{"formula": "germania", "sg": "Cmmm, no. 65", "case": "(110) biaxial strain, ε∥ = +0.75%", "xc": "PBE0", "computed maximum gap around the Fermi energy [eV]": 3.601, "computed energy separation between the highest filled and lowest empty states [eV]": 3.601, "measured": "unstrained GeO2 (rutile, P42/mnm): band gap 4.68 eV (10 K, optical absorption)"}
{"formula": "Rb₂ZnNiCl₆", "sg": "P3̄, no. 147", "case": "neutral point defect V_Cl, simulation box of 30 atoms", "xc": "SCAN", "computed maximum gap around the Fermi energy [eV]": 1.436, "computed energy separation between the highest filled and lowest empty states [eV]": 0.025}